crystal, space group, case, functional, result, observed
Co4GeMn2Nb, #123, transition: Curie, "PBE linear response, Monte Carlo", Curie temperature from linear response 892 K, -
VO2, Pbcn, -, PBEsol, calculated density 4.83 g/cm³; density of states at the Fermi energy 0.44 per eV per atom, VO2 (P21/c): density 4.65 g/cm³
defect chalcopyrite Hg2GeSe4, I-4, -, PBE, calculated VBM–CBM gap 0.41 eV, "band gap 1.17 eV (powder, UV-vis diffuse reflectance)"
CrF3Mn, #221, -, r²SCAN+U, formation energy -2.11 eV atom⁻¹, -
B2F8KRb, #166, -, r2SCAN, cell volume per atom 14.4 Å³ per atom, -
zircon-type AsO4Sc, -, -, r2SCAN, formation energy -2.46 eV atom⁻¹, -
F12Ni5, #12, -, r²SCAN+U, cell volume per atom 11.2 Å³ per atom, -
Ni3Sb4Th3, #220, -, r2SCAN, cell volume per atom 22.2 Å³ per atom, -
F2IKPb, #107, compare: structure, RPBE against the same structure, "E − E_ref (RPBE, ref: lower-energy structure in the trial report) 10 meV per atom", -
AsS2Sb2, #12, -, PBE, formation energy -0.17 eV atom⁻¹, -
Mg3N2, #164, -, HSE06, calculated VBM–CBM gap 2.84 eV, Mg3N2 (Ia-3): band gap 2.8 eV
AlN3SiSr, #9, -, r2SCAN, net magnetic moment μ 0.00 μ_B/atom, -
Ge2I6Pb, #166, -, r²SCAN+rVV10, calculated density 5.47 g/cm³; ΔE vs. competing phases 12 meV per atom; cohesive energy per atom 2.65 eV atom⁻¹, -
LaNaS2, #141, -, r²SCAN+rVV10, cell volume per atom 25.1 Å³ per atom, -
AsCrNi, #189, -, PBE, calculated VBM–CBM gap 0.00 eV, -
LiS2Y, #166, -, HSE06, calculated direct gap Eg^dir 4.01 eV, -
Co9Cu2Ni6Y2, #166, "double counting: fixed, kelvin: 600", "PBEsol+DMFT at 600 K with a fixed double counting, paramagnetic", charge gap of the paramagnetic DMFT solution 0.0 eV; effective mass enhancement from dynamical mean-field theory 2.1; DMFT electronic specific heat coefficient per formula unit 311.8 mJ/(mol K²); largest PM-state long-lived site magnetic moment along one axis calculated with DMFT 0.8 μ_B; largest equal-time local moment along one axis in DMFT 1.60 μ_B, -
CoTeO3, Pnma, -, PBEsol+DMFT at 600 K, "spectral weight on magnetic ions normalised to the total at the poorer edge of the DMFT energy gap, assigned 0 if there is no gap or a broad band sets it 26 %; mean persistent Co moment (DMFT) 2.9 μ_B", -
Cl2HSc, #12, -, r²SCAN+rVV10, formation energy -1.75 eV atom⁻¹, -
Li4YbAs2, R-3m, -, r²SCAN+rVV10, calculated VBM–CBM gap 0.00 eV, -
Ir3Si, P4/mmm, -, r2SCAN, net magnetic moment μ 0.29 μ_B/atom, -
LiO2, #18, spin polarization neglected, r²SCAN+rVV10, shear modulus μ 46.7 GPa; Young's modulus E 114 GPa, -
B3Mo2W, #63, -, PBE, calculated density 10.83 g/cm³; ΔE vs. competing phases 6 meV per atom; cohesive energy per atom 7.09 eV atom⁻¹; density of states at the Fermi energy 0.45 per eV per atom, -
Ac2AgHg, #225, -, r2SCAN, net magnetic moment μ 0.00 μ_B/atom, -